DFT results

When Ni3InIO8 (space group R-3m) (start: HSE06) is calculated with DFT (HSE06), the energy gap Eg of the HSE06 starting point for one-shot GW is 2.46 eV.

When ClF·HF (space group P21/m) is calculated with rev-vdW-DF2, the volumetric mass density is 2.02 g/cm3 and the energy relative to the most stable decomposition products is 81 meV per atom.

When IrV2O5 (space group Pmn21) is calculated with r2SCAN+U, the volume is 10 Å3/atom.

We ran HSE on olivine lithium nickel phosphate and found that its volume is 10 Å3/atom. As measured, it has a volume of 9.81 Å³/atom (diffraction).

When Hf3V8Cr (space group P3m1) is calculated with r²SCAN, the volumetric mass density is 8.59 g/cm3, the energy relative to the most stable decomposition products is 50 meV per atom, the atomisation energy per atom is 4.95 eV per atom and the DOS(EF) is 0.90 per eV per atom.

When a (212) slab of CrRhPt2 (space group P4/mmm) is calculated with r²SCAN, the work function is 4.7 eV.

We ran r²SCAN on Li6TiSi (space group P-4m2) and found that its total magnetic moment per atom is 0.0 Bohr magnetons per atom.

When Co2PdIn2 (space group I4/mmm) (double counting: fixed, bands: r2scan, kelvin: 600) is calculated with r2SCAN+DMFT at 600 K with a fixed double counting, the minimum of the magnetic-ion character at the VBM and at the CBM (DMFT, 0 if gapless or if the gap is set by a wide band) is 0.00 %.